1. 2H-MoS2 (space group P63/mmc), Sc substituting for Mo, under +0.75% of biaxial strain in the (0001) plane, 1 in 8: HSE06 (remark: doubtful: the moment doesn't fit the electron count, so bands are partly filled on this k-mesh) theoretical widest DOS gap near the Fermi level E_F 0.596 eV, theoretical gap between the highest occupied and lowest unoccupied levels 0.000 eV, net spin magnetization integrated over the cell 0.500 μ_B, largest local spin magnetic moment μ_spin 0.089 μ_B
2. Zn4TeSe3 (space group P-43m), Li substituting for Zn, 1 in 16: PBE theoretical widest DOS gap near the Fermi level E_F 1.069 eV, theoretical gap between the highest occupied and lowest unoccupied levels 0.000 eV
3. 6H-ZnS (space group P63mc, No. 186): PBE+D3(BJ) theoretical widest DOS gap near the Fermi level E_F 2.258 eV, theoretical gap between the highest occupied and lowest unoccupied levels 2.258 eV [lab value: band gap = 3.84 eV (6H)]
4. rhombohedral InGaS2 (space group R3m, No. 160), Pb_In defect, 1 in 7: PBE+D3(BJ) theoretical widest DOS gap near the Fermi level E_F 0.498 eV, theoretical gap between the highest occupied and lowest unoccupied levels 0.000 eV
5. monoclinic SnSi3O8 (space group C2/m, No. 12): HSE06@PBE theoretical widest DOS gap near the Fermi level E_F 5.552 eV, theoretical gap between the highest occupied and lowest unoccupied levels 5.552 eV
6. half-Heusler ZrNiSn (space group F-43m): PBE theoretical widest DOS gap near the Fermi level E_F 0.512 eV, theoretical gap between the highest occupied and lowest unoccupied levels 0.512 eV [lab value: band gap = 0.46 eV (activation of high-temperature resistivity)]
7. zinc-blende BP (space group F-43m, No. 216), neutral Li_i defect, 54-atom cell: PW91 theoretical widest DOS gap near the Fermi level E_F 1.283 eV, theoretical gap between the highest occupied and lowest unoccupied levels 0.000 eV [lab value: undoped BP (F-43m): band gap = 2.0 eV (300 K)]
8. trigonal SnSi4C5 (space group P3m1, No. 156), Sb_Sn defect, 1 in 7: PBE theoretical widest DOS gap near the Fermi level E_F 1.006 eV, theoretical gap between the highest occupied and lowest unoccupied levels 0.000 eV
9. tetragonal Ga2SbAs (space group P-4m2, No. 115): r2SCAN theoretical widest DOS gap near the Fermi level E_F 0.419 eV, theoretical gap between the highest occupied and lowest unoccupied levels 0.419 eV [lab value: GaAs0.5Sb0.5 (alloy, F-43m): band gap = 0.81 eV]
10. cubic antiperovskite Na3OCl: HSE06 theoretical widest DOS gap near the Fermi level E_F 3.614 eV, theoretical gap between the highest occupied and lowest unoccupied levels 3.614 eV
11. wurtzite GaN, neutral Ga_N defect, under +0.75% of biaxial strain in the (0001) plane, 36-atom cell: HSEsol theoretical widest DOS gap near the Fermi level E_F 0.976 eV, theoretical gap between the highest occupied and lowest unoccupied levels 0.283 eV, net spin magnetization integrated over the cell 2 μ_B, largest local spin magnetic moment μ_spin 0.232 μ_B [lab value: undoped GaN (wurtzite, P63mc): band gap = 3.4 eV (optical)]
12. rock-salt NaCl: mBJ theoretical widest DOS gap near the Fermi level E_F 8.146 eV, theoretical gap between the highest occupied and lowest unoccupied levels 8.146 eV [lab value: band gap = 8.5 eV]
13. trigonal MgZn2S3 (space group P3m1, No. 156), Sn_Zn defect (site 1 of 2), under +1% of biaxial strain in the (0001) plane ({111} on the underlying cubic axes), 1 in 8: HSEsol theoretical widest DOS gap near the Fermi level E_F 1.885 eV, theoretical gap between the highest occupied and lowest unoccupied levels 1.885 eV
14. monoclinic ZnAl6SiN8 (space group Pm, No. 6): r2SCAN theoretical widest DOS gap near the Fermi level E_F 3.920 eV, theoretical gap between the highest occupied and lowest unoccupied levels 3.920 eV
15. GaSe, Zn_Ga defect in a sheet, 1 in 18: LDA theoretical widest DOS gap near the Fermi level E_F 1.611 eV, theoretical gap between the highest occupied and lowest unoccupied levels 0.000 eV
16. monoclinic Sc3In2N5 (space group C2/m, No. 12): PBE theoretical widest DOS gap near the Fermi level E_F 1.225 eV, theoretical gap between the highest occupied and lowest unoccupied levels 1.225 eV